Computed values

- RhCu4 (space group I4/m): MACE-MPA-0 (machine-learned potential) arithmetic mean of the Voigt and Reuss shear moduli 51.73 GPa, isotropic Young's modulus in the Voigt–Reuss–Hill (VRH) scheme 139.4 GPa, elastic stiffness coefficient c11 208.6 GPa, elastic stiffness coefficient c12 116.5 GPa, elastic stiffness coefficient c13 134.0 GPa, elastic stiffness coefficient c33 183.6 GPa
- orthorhombic MgZnSe₂ (space group #65), 1 + 1 superlattice: DFT (PBEsol) average electron effective mass 0.15 m₀
- tetragonal Nb₂Fe (space group #140): DFT (PBEsol) enthalpy of formation -0.1 eV atom⁻¹
- tetragonal MnCoN₂ (space group #115), 1 + 1 superlattice: PBEsol+DMFT maximum dynamically screened moment of a d shell in the paramagnetic state 0.658 Bohr magnetons, largest instantaneous d-shell magnetic moment 2.051 Bohr magnetons, effective mass enhancement 1.718
- hexagonal HfNbCSe (space group #187): r2SCAN meta-GGA average DOS within approximately ±0.4 eV of the Fermi level 0.337 states/eV per atom
- monoclinic LaScZr₂P₄ (space group #10), 1 + 1 superlattice: DFT (PBEsol) average DOS within approximately ±0.4 eV of the Fermi level 0.379 states/eV per atom
- hexagonal Fe₂Co₂PtNi (space group #191), 2 + 2 superlattice: r2SCAN meta-GGA computed band gap E_g 0.0 eV
- tetragonal NaNbO₃ (space group #99): MACE-MPA-0 (machine-learned potential) V/N 13 A^3/atom [measured: NaNbO3 (Pbcm): volume 11.88 Å³/atom (diffraction)]
- tetragonal ZrNbVMn (space group #123), 1 + 1 superlattice: r2SCAN meta-GGA V/N 16 A^3/atom
- trigonal BaSrO₂ (space group #164), 2 + 2 superlattice: DFT (PBEsol) arithmetic mean of the Voigt and Reuss shear moduli 37.76 GPa, isotropic Young's modulus in the Voigt–Reuss–Hill (VRH) scheme 98.27 GPa, VRH Poisson's ratio 0.301, polycrystalline longitudinal elastic wave velocity v_l 4.756 km/s, transverse wave speed c_T in a polycrystalline solid 2.536 km/s, elastic-constant Debye temperature T_D 320.8 K
- tetragonal SrCaNb₂O₆ (space group #123), 2 + 2 superlattice: HSE06 hybrid DFT average DOS within approximately ±0.4 eV of the Fermi level 0.214 states/eV per atom
- tetragonal CaPd₂SiP (space group #107): HSE06 hybrid DFT computed band gap E_g 0.0 eV
- rhombohedral Nb₂Ta₂Co₆AgIr (space group #160), 1 + 1 superlattice: HSE06 hybrid DFT enthalpy of formation 0.3 eV atom⁻¹
- orthorhombic Sn₂Sb₂O₄ICl (space group #38): HSE06 hybrid DFT average electron effective mass 0.39 m₀
- orthorhombic TaNiPt (space group #38), 1 + 1 superlattice: SevenNet-l3i5 (machine-learned potential) incompressibility 198 GPa
- tetragonal ZnSiAsP (space group #81), 2 + 2 superlattice: DD-r2SCANH computed band gap E_g 1.9 eV
- tetragonal MnNiSeS (space group #115), 4 + 4 superlattice: rev-vdW-DF2 V/N 17 A^3/atom
- rhombohedral Rh₂AlGa (space group #166), 4 + 4 superlattice: PET-MAD-S 1.6 (machine-learned potential) enthalpy of formation -1.0 eV atom⁻¹
- orthorhombic Ti₆NbMoCu₄ (space group #47), 2 + 2 superlattice: DFT (PBEsol) mean Nb–neighbor distance (14 nearest neighbors) 2.898 angstrom
- tetragonal Os₈AlGa (space group #83), 1 + 1 superlattice: PET-MAD-S 1.6 (machine-learned potential) V/N 14 A^3/atom
- Pd3CuIn (space group C2/c): DFT-LDA (remark: doubtful: it includes the strain energy of another functional's geometry) enthalpy of formation -0.3 eV atom⁻¹
- rhombohedral NbVSe₄ (space group #160), 1 + 1 superlattice: optB88-vdW magnetic moment 0.1 μB per atom
- tetragonal Mg₂GeSiN₄ (space group #82): BLYP (remark: doubtful) hole conductivity effective mass (directional harmonic mean) 1.452 m₀
- hexagonal SnPbTe₂ (space group #187), 4 + 4 superlattice: r2SCAN+rVV10 average DOS within approximately ±0.4 eV of the Fermi level 0.140 states/eV per atom
- tetragonal CaMgPb₂P₄ (space group #82), 1 + 1 superlattice: HSE06 hybrid DFT computed band gap E_g 1.2 eV
- AgAuAl2 (space group P-1), 2 + 2 superlattice: r2SCAN-L average DOS within approximately ±0.4 eV of the Fermi level 0.222 states/eV per atom
- orthorhombic YPtSi₂ (space group #63): r2SCAN meta-GGA average DOS within approximately ±0.4 eV of the Fermi level 0.296 states/eV per atom
- Sc2Se3, sheet, two layers, parallel, Se over Se: r2SCAN+D3(BJ) electron affinity 4.9 eV
- orthorhombic TaMoRhCu₅ (space group #38), 1 + 1 superlattice: DFT-LDA average DOS within approximately ±0.4 eV of the Fermi level 0.791 states/eV per atom
- Ca2PtRhSi2 (space group P21/m), 2 + 2 superlattice: DFT (PBEsol) V/N 19 A^3/atom
- SrCaAu2Bi2 (space group P3m1), 2 + 2 superlattice: SevenNet-0 (machine-learned potential) V/N 29 A^3/atom
- MgSe (space group P42/mnm): r2SCAN meta-GGA enthalpy of formation -1.4 eV atom⁻¹ [measured: MgSe (rocksalt, Fm-3m): formation enthalpy -272.3 kJ/mol (298 K)]